First-principles data

Task: estimate the PBEsol result for Ti6CN5 in P-6m2.
Answer: average volume per atom 9.7 Å3/atom

Task: estimate the MS1 result for orthorhombic Mo2TaSi3 in Amm2.
Answer: average volume per atom 14.6 Å3/atom

Task: estimate the HSE06 result for trigonal GeS2 in P3_121.
Answer: average volume per atom 23.6 Å3/atom
Measurements on GeS2 (I-42d) find a volume of 22.88 Å³/atom (diffraction).

Q: What does HISS+SOC give for cubic Au6MgAl in Fm-3m?
A: The average volume per atom is 16.8 Å3/atom.